Task: estimate the DFT (r2SCAN) result for TlMn₂AsTe (space group P4/mmm).
Answer: D_calc 6.56 g/cm3, decomposition energy (negative if stable) 21 meV per atom and cohesive energy (E_coh) 3.16 eV per atom

Q: What does DFT (r2SCAN) give for Ru₂MnP (space group Fm3̄m)?
A: The shear modulus μ is 84 GPa and the E-modulus is 226 GPa.

Q: What does DFT (r2SCAN) give for TaLi₂CsS₄ (space group I4̄2m)?
A: The D_calc is 3.58 g/cm3 and the cohesive energy (E_coh) is 4.33 eV per atom.

Q: What does DFT (r2SCAN) give for Cu₃Ni₃Mn₄Si₂ (space group C2/m)?
A: The net spin moment is 0.0 μ_B/atom.

Q: What does r2SCANh give for SrLu2O4 (space group Fd-3m)?
A: The net spin moment is 0.0 μ_B/atom.

Q: What does r2SCAN+U give for MnNaRb₂O₄ (space group P2₁/m)?
A: The D_calc is 3.76 g/cm3.

Task: estimate the DFT (r2SCAN) result for Ir₄NiGd (space group Cmmm).
Answer: formation energy from the elements -0.4 eV per atom

Task: estimate the r2SCAN+rVV10 result for KYO2 (space group R-3m).
Answer: net spin moment 0.0 μ_B/atom

Task: estimate the r2SCAN+U result for R-phase FeBiO₃.
Answer: D_calc 8.30 g/cm3 and decomposition energy (negative if stable) 4 meV per atom
When it is measured, the density is 8.37 g/cm³.

Q: What does optB86b-vdW give for GaHgI₄ (space group P1̄)?
A: The volume is 38 Å³/atom.

Task: estimate the DFT (r2SCAN) result for RhThSb (space group P6₃mc).
Answer: volume 24 Å³/atom

Task: estimate the r2SCAN+U result for Fe₂SbO₆ (space group P4₂/mnm).
Answer: D_calc 5.64 g/cm3 and decomposition energy (negative if stable) 75 meV per atom

Task: estimate the DFT (PBE) result for HfSiO₄ (space group Cmcm).
Answer: formation energy from the elements -3.0 eV per atom
Measurements on HfSiO4 (I41/amd) find a formation enthalpy of -2050 kJ/mol, or -3.542 eV/atom (powder, 298 K, drop solution calorimetry).

Task: estimate the DFT (PBE) result for MoLuCS (space group Pmmn).
Answer: volume 15 Å³/atom

Task: estimate the r2SCAN+rVV10 result for VRbS₂ (space group C2/c).
Answer: computed direct gap Eg^dir 0.64 eV

Task: estimate the DFT (r2SCAN) result for Ag2CoSe2 (space group Ibam).
Answer: D_calc 7.25 g/cm3, cohesive energy (E_coh) 3.25 eV per atom and electronic density of states at the Fermi level N(EF) 0.023 per eV per atom